Simulation summary

According to r²SCAN, ThSe (thorium monoselenide) (Fm$\bar{3}$m) has a formation energy of -1.72 eV per atom. At the PBE level, CaC2-type lutetium dicarbide (I4/mmm) shows a computed band gap of 0.00 eV. Experiment gives it a band gap of 0 eV (a metal, no gap). According to r²SCAN, Ni$_2$Sb$_2$Te (P6$_3$mc) has a net magnetic moment of 0.00 μB per atom. At the r2SCAN level, (Li, Cl)-codoped CdTe (10^18.3 and 10^17 cm⁻³, respectively) grown at 625 °C and an anion share of 0.8 shows a log10 of the holes per cm³ of 18.12, an acceptor level of 0.0498 eV and a supersaturation of 0.0620 eV. At the r2SCAN level, SnO, doped with 10^19.7 cm⁻³ Na, grown at 400 °C with anion share 1 (remark: an upper limit) shows a log10 of the compensating charge per cm³ of 12. At the r2SCAN+rVV10 level, the (110) surface of LaWN3 (Pna21) (remark: may be polar) shows a surface energy of 1.90 J/m². According to a learned potential, on slabs that it relaxed and DFT didn't, BaZn$_2$F$_6$ (C2/m) has a mean surface energy of the equilibrium shape, from slabs that a learned potential relaxed and DFT didn't of 0.43 J/m², a share of the equilibrium shape on its main form of face, from slabs that a learned potential relaxed and DFT didn't of 45 %, a flatness of the equilibrium shape, from slabs that a learned potential relaxed and DFT didn't of 1.03, an elongation of the equilibrium shape, from slabs that a learned potential relaxed and DFT didn't of 1.63 and a sphericity of the equilibrium shape, from slabs that a learned potential relaxed and DFT didn't of 0.87. At the PBEsol, harmonic level, NaNb$_3$O$_3$ (Pm$\bar{3}$m) shows a lowest optical phonon at Γ (negative if imaginary) by PBEsol of 94 cm⁻¹, a highest phonon at Γ without the LO shift by PBEsol of 533 cm⁻¹, a lowest phonon among the waves that double the cell (negative if imaginary) by PBEsol of -161 cm⁻¹, a most imaginary phonon (negative, or 0 if there is none) by PBEsol of -161 cm⁻¹ and a top of the phonon spectrum by PBEsol of 533 cm⁻¹. At the r²SCAN level, InGa$_3$N$_4$ (Pmn2$_1$) shows a net magnetic moment of 0.00 μB per atom. At the r²SCAN level, ErNiSi3 (Cmmm) shows a volume of 15.9 Å³ per atom. In the lab, it shows a volume of 16.12 Å³/atom (295 K, diffraction). At the r²SCAN level, FeSi$_2$ (iron disilicide) (Cmcm) shows a volume of 12.7 Å³ per atom. Experiment gives FeSi2 (P4/mmm) a volume of 12.47 Å³/atom (diffraction). According to PBE, F–Si–CH2–Si(NH)–NH2 dimers at −1% strain has a strain and crowding energy of 1.33 eV per dimer and an ionisation energy of 3.93 eV. At the r²SCAN level, KSiBO4 (P31c) shows a formation energy of -2.72 eV per atom. According to PBE, La$_8$In$_2$N$_5$ (Cmmm) has a density of 6.69 g/cm³, an energy above competing phases of 67 meV/atom, a cohesive energy of 5.31 eV/atom and a states at Fermi level of 0.43 per eV per atom. At the r²SCAN level, ZrNi2P2 (I4/mmm) shows a net magnetic moment of 0.00 μB per atom. According to r2SCAN+rVV10, CsSiN$_2$H (C2/c) has a formation energy of -0.84 eV per atom. According to r²SCAN, GdY$_2$Zn$_3$ (P$\bar{3}$m1) has a volume of 22.8 Å³ per atom. At the r2SCAN+rVV10 level, half-Heusler YPdSb shows a volume of 23.4 Å³ per atom. At the r²SCAN level, CsAu(IO$_3$)$_4$ (I$\bar{4}$) shows a formation energy of -0.38 eV per atom. According to PBE, La$_2$InGe$_2$(110) (P4/mbm) has a work function of 3.24 eV. At the PBE level, BaCu2 (Fd-3m) shows a density of 6.76 g/cm³, an energy above competing phases of 190 meV/atom, a cohesive energy of 2.85 eV/atom and a states at Fermi level of 0.32 per eV per atom. According to PBE, Cs$_2$Ni$_3$Sn$_5$ (R$\bar{3}$m) has a formation energy of -0.22 eV per atom. According to optB86b-vdW, the (001) surface plane of BiI$_3$ (bismuth triiodide) (Cmcm) has an ionization potential of 6.52 eV. In the lab, BiI3 (R-3) shows an ionisation energy of 6 eV (film, ultraviolet photoelectron spectroscopy). At the r²SCAN level, LiAc$_4$AsTe$_4$ (R$\bar{3}$m) shows a net magnetic moment of 0.00 μB per atom.